{"formula": "NiMo", "sg": "Pm3̄m, No. 221", "case": "with the lattice vectors of NiFe", "xc": "vdW-DF-cx", "remark": "without LO-TO splitting", "highest optical phonon frequency at Γ [cm⁻¹]": 197}
{"formula": "CsCdF3", "sg": "Pm-3m", "case": "on the lattice of CsPbF3", "xc": "LDA", "remark": "doubtful; without LO-TO splitting", "highest optical phonon frequency at Γ [cm⁻¹]": 199}
{"formula": "ordered Hf₀.₂₅Ti₀.₇₅O₂", "sg": "Immm, No. 71", "case": "+2.25% biaxial strain parallel to (001)", "xc": "PBEsol", "remark": "without LO-TO splitting", "highest optical phonon frequency at Γ [cm⁻¹]": 776}
{"formula": "ZnGeN₂", "sg": "R3m, No. 160", "case": "+0.8% biaxial strain parallel to (0001)", "measured": "unstrained ZnGeN2 (Pna21): highest zone-centre phonon 785.9 cm⁻¹ (single crystal, polarized micro-Raman)", "xc": "PET-OMAD-S (machine-learned potential)", "remark": "without LO-TO splitting", "highest optical phonon frequency at Γ [cm⁻¹]": 756}
{"formula": "TiCrC₂", "sg": "P4/mmm, No. 123", "xc": "MACE-MPA-0 (machine-learned potential)", "remark": "not the ground state; without LO-TO splitting", "highest optical phonon frequency at Γ [cm⁻¹]": 550}
{"formula": "ZrSe₂", "sg": "P3̄m1, No. 164", "xc": "PBE+D3(BJ)", "remark": "without LO-TO splitting", "highest optical phonon frequency at Γ [cm⁻¹]": 250}
{"formula": "Si₅C₃", "sg": "P4̄3m, No. 215", "case": "+3% biaxial strain parallel to (001)", "xc": "Tersoff (force field)", "remark": "without LO-TO splitting", "highest optical phonon frequency at Γ [cm⁻¹]": 1384}
{"formula": "ZrSSe", "sg": "P3m1, No. 156", "case": "-2.4% strain applied along the [112̄0] axis", "xc": "optB88-vdW", "remark": "without LO-TO splitting", "highest optical phonon frequency at Γ [cm⁻¹]": 314}
{"formula": "FePd₂Pt", "sg": "Pmmm, No. 47", "xc": "PET-OMat-S (machine-learned potential)", "remark": "without LO-TO splitting", "highest optical phonon frequency at Γ [cm⁻¹]": 229}
{"formula": "ordered InP₀.₅Sb₀.₅", "sg": "P4̄m2, No. 115", "xc": "PBEsol+D3(BJ)", "remark": "without LO-TO splitting", "highest optical phonon frequency at Γ [cm⁻¹]": 294}
{"formula": "WZrS2Te2", "sg": "P-6m2", "xc": "rVV10", "remark": "without LO-TO splitting", "highest optical phonon frequency at Γ [cm⁻¹]": 383}
{"formula": "SrGa2", "sg": "P6/mmm", "case": "-4.5% uniaxial strain along [1-100]", "xc": "PBEsol", "remark": "without LO-TO splitting", "highest optical phonon frequency at Γ [cm⁻¹]": 251}
{"formula": "GeSiO4", "sg": "Cmmm", "case": "+1% uniaxial strain along [010]", "xc": "rigid-ion Morse (force field)", "remark": "without LO-TO splitting", "highest optical phonon frequency at Γ [cm⁻¹]": 994}
{"formula": "ScCu₂GaO₄", "sg": "P3̄m1, No. 164", "case": "+0.8% strain applied along the [0001] axis", "xc": "PBEsol", "remark": "without LO-TO splitting", "highest optical phonon frequency at Γ [cm⁻¹]": 730}
{"formula": "hcp Cd", "case": "+2.25% strain applied along the [112̄0] axis", "xc": "PBE", "remark": "without LO-TO splitting", "highest optical phonon frequency at Γ [cm⁻¹]": 86}
{"formula": "CdHgZnSe₃", "sg": "P3m1, No. 156", "xc": "PBEsol", "remark": "without LO-TO splitting", "highest optical phonon frequency at Γ [cm⁻¹]": 216}
{"formula": "PbZnSeTe", "sg": "Pmm2, No. 25", "xc": "PBE+D3(BJ)", "remark": "without LO-TO splitting", "highest optical phonon frequency at Γ [cm⁻¹]": 205}
{"formula": "ordered W₀.₅Mo₀.₅S₂", "case": "freestanding sheet, biaxial in-plane strain ε = +0.75%", "xc": "Stillinger-Weber (force field)", "remark": "without LO-TO splitting", "highest optical phonon frequency at Γ [cm⁻¹]": 498}
{"formula": "B2 TiRu", "sg": "Pm3̄m, No. 221", "case": "at 3 GPa", "xc": "LDA", "remark": "without LO-TO splitting", "highest optical phonon frequency at Γ [cm⁻¹]": 240}
{"formula": "rock salt LiBr", "measured": "LiBr (Fm-3m): highest zone-centre phonon 171 cm⁻¹ (film, 295 K, far-infrared transmission minimum)", "xc": "PBEsol", "remark": "without LO-TO splitting", "highest optical phonon frequency at Γ [cm⁻¹]": 181}
{"formula": "CuAl", "sg": "Pm3̄m, No. 221", "xc": "PBE", "remark": "without LO-TO splitting", "highest optical phonon frequency at Γ [cm⁻¹]": 240}
{"formula": "SnGeO4", "sg": "Cmmm", "case": "+3% biaxial strain in the (001) plane", "xc": "rev-vdW-DF2", "remark": "without LO-TO splitting", "highest optical phonon frequency at Γ [cm⁻¹]": 686}
{"formula": "NiO", "sg": "Fm3̄m, No. 225", "case": "at 20 GPa", "measured": "NiO (Fm-3m): highest zone-centre phonon 399 cm⁻¹ (at room temperature, by infrared reflectivity, on a single crystal)", "xc": "MACE-MPA-0 (machine-learned potential)", "remark": "without LO-TO splitting", "highest optical phonon frequency at Γ [cm⁻¹]": 370}
{"formula": "NbCrCSi", "sg": "Pmm2, No. 25", "xc": "MACE-MPA-0 (machine-learned potential)", "remark": "without LO-TO splitting", "highest optical phonon frequency at Γ [cm⁻¹]": 359}
{"formula": "SrTiO₃", "sg": "Pm3̄m, No. 221", "case": "with the lattice vectors of SrZrO₃", "measured": "unstrained SrTiO3 (cubic perovskite, Pm-3m): highest zone-centre phonon 544 cm⁻¹ (single crystal, 300 K, infrared ellipsometry)", "xc": "PET-MAD-S 1.6 (machine-learned potential)", "remark": "without LO-TO splitting", "highest optical phonon frequency at Γ [cm⁻¹]": 422}
{"formula": "CoAl7", "sg": "Cmmm", "xc": "EAM (force field)", "remark": "without LO-TO splitting", "highest optical phonon frequency at Γ [cm⁻¹]": 303}
{"formula": "Cs₂PdC₂", "sg": "P3̄m1, No. 164", "measured": "highest zone-centre phonon 1841 cm⁻¹ (powder, Raman)", "xc": "PBEsol", "remark": "without LO-TO splitting", "highest optical phonon frequency at Γ [cm⁻¹]": 1824}
{"formula": "t-HfO₂", "case": "at 20 GPa", "measured": "HfO2 (P21/c) at ambient pressure: highest zone-centre phonon 773 cm⁻¹ (Raman scattering)", "xc": "PBE", "remark": "without LO-TO splitting", "highest optical phonon frequency at Γ [cm⁻¹]": 724}
{"formula": "NaCuSe", "sg": "P4/nmm, No. 129", "xc": "PBEsol+D3(BJ)", "remark": "without LO-TO splitting", "highest optical phonon frequency at Γ [cm⁻¹]": 214}
{"formula": "LaAgTi₂O₆", "sg": "P4/mmm, No. 123", "xc": "MACE-MPA-0+D3(BJ) (machine-learned potential)", "remark": "without LO-TO splitting", "highest optical phonon frequency at Γ [cm⁻¹]": 755}
{"formula": "Hf₂ZrS₆", "sg": "R3̄, No. 148", "xc": "vdW-DF-cx", "remark": "without LO-TO splitting", "highest optical phonon frequency at Γ [cm⁻¹]": 329}
{"formula": "HfGeO₄", "sg": "P4̄m2, No. 115", "xc": "SevenNet-0 (machine-learned potential)", "remark": "without LO-TO splitting", "highest optical phonon frequency at Γ [cm⁻¹]": 703}